Experiment gives Fe0.5Ni0.5 (alloy, Fm-3m) a saturation moment per atom of 1.65 μB (magnetisation). Calculations on NiFe (Pm-3m) with LDA yield a net magnetic moment μ of 1.71 μB/atom.